Computed values

| Crystal | Symmetry | System | Functional | Remark | Cell volume per atom [Å³/atom] | measured |
|---|---|---|---|---|---|---|
| Pd₅Ca | P6/mmm | - | GGA-PBEsol | - | 17.5 | volume 16.15 Å³/atom (diffraction) |
| CrO₃ | Ama2 | - | r²SCAN+rVV10 | - | 13.7 | volume 14.71 Å³/atom (diffraction) |
| GaAu | Cmmm | - | GGA-PBEsol | doubtful: it relaxed to a cell whose proportions differ from the given one's by over 8% | 17.5 | GaAu (Pnma): volume 17.14 Å³/atom (diffraction) |
| wurtzite GaAs | P6₃mc | biaxial ε∥ = +1%, (101̄0) plane | GGA-PBE | - | 24.3 | unstrained GaAs (F-43m): volume 22.59 Å³/atom (diffraction) |
| WS2 | P63/mmc | -0.8% biaxial strain in the (0001) plane | PET-OMAD-S+D3(BJ) (machine-learned potential) | - | 16.3 | unstrained WS2 (P63/mmc): volume 17.68 Å³/atom (diffraction) |
| ZnMgCd₂Te₄ | P222₁ | - | MACE-MPA-0 (machine-learned potential) | - | 34.4 | - |
| OsSnO | Pmn21 | -1.2% biaxial strain in the (001) plane | MACE-MPA-0+D3(BJ) (machine-learned potential) | doubtful: it relaxed to a cell whose proportions differ from the given one's by over 8% | 14.8 | - |
| PtCrO2 | R-3m | - | DFT-LDA | not the ground state | 10.7 | - |